Compound, Space group, System, experiment, Method, Remark, Result
Ag8Hg4Ge3NbTe8S8, C2, -, -, r²SCAN+rVV10, -, largest atomic magnetic moment 0.41 μ_B; net magnetization 0.00 T; min(E_non-FM) − E_FM -41 meV per magnetic atom
Mn3Pt7, #12, (310)-oriented surface, -, r2SCAN, -, WF 4.8 eV
Nb3Sb, #223, (221)-oriented surface, -, PBEsol, -, WF 3.9 eV
chalcopyrite CuGaSe2, I-42d, -, "volume = 21.76 Å³/atom (293 K, diffraction)", HSE06+D3, -, average volume per atom 21 Å³ per atom
YWB4, Pbam, (041) surface, -, r²SCAN+rVV10, -, WF 4.1 eV
beta-thulium disilicate, -, -, "volume = 12.69 Å³/atom (293 K, diffraction)", r2SCAN, -, average volume per atom 13 Å³ per atom
Sc8ZrN6, #148, He interstitial (He_i), -, r2SCAN, -, binding energy (BE) of one additional He atom -1.92 eV; ΔV on adding one He atom 4.7 Å^3; Δμ_tot of the cell upon incorporation of a single He atom 0.00 μ_B
FeNi12Ge3, #123, -, -, r2SCAN, -, shear modulus of elasticity 99 GPa; elastic modulus (E) 257 GPa
Li7O2BrCl2, I4/mmm, -, -, an optimally tuned hybrid with spin-orbit coupling, -, theoretical bandgap 7.7 eV
RhCu7, #225, -, -, r2SCAN, -, shear modulus of elasticity 56 GPa; elastic modulus (E) 153 GPa
NaNbWO6, #74, -, -, HSE06, -, theoretical lowest direct bandgap 4.45 eV; crystal density 4.79 g/cc; signed distance to the hull of all other phases (positive above) 44 meV atom⁻¹
Y5Tl3, #193, -, -, r²SCAN+rVV10, -, formation energy per atom -0.5 eV/atom
Y2Sc3Rh2, C2/m, (101) surface, -, r2SCAN, -, WF 3.3 eV
ordered In1.5Al0.5O3, #148, -, -, r2SCAN, -, position of the hole polaron level relative to the valence band edge 1.07 eV; self-trapped hole (STH) binding energy 0.364 eV
Ru3Os, #194, -, -, r2SCAN, -, average volume per atom 14 Å³ per atom
MgVO2, #166, -, -, HSE06, -, magnetization M 0.0 Bohr magnetons per atom
Ti3Si2, #127, (211)-oriented surface, -, RPBE, "on (211), next to Si and Ti", "DFT-RPBE N2 dissociation barrier relative to the adsorbed molecule 0.21 eV; E_ads(dissociated N2, adjacent fragments, RPBE) -3.68 eV"
ZrPt6Sn, #123, (001)-oriented surface, -, r²SCAN+rVV10, -, surface energy σ 2.0 J m-2
tetragonal strontium magnesium tungstate, -, -, -, r2SCAN, -, formation energy per atom -3.0 eV/atom
CsCuO, #63, -, -, HSE06, -, magnetization M 0.0 Bohr magnetons per atom
HgCd2Te2Se, #36, -, -, G0W0 with spin-orbit coupling, -, theoretical bandgap 0.8 eV
Hg2ZnSe2S, #36, -, -, r²SCAN+rVV10, -, shear modulus of elasticity 18 GPa; elastic modulus (E) 48 GPa
CoPt3, #221, (111)-oriented surface, -, PET-MAD, -, "adsorption energy of intact CH4 from a machine-learned potential, with geometries optimized by the same potential -0.14 eV"
CaZn15Si8O40, #1, -, -, r2SCAN, -, shear modulus of elasticity 30 GPa; elastic modulus (E) 81 GPa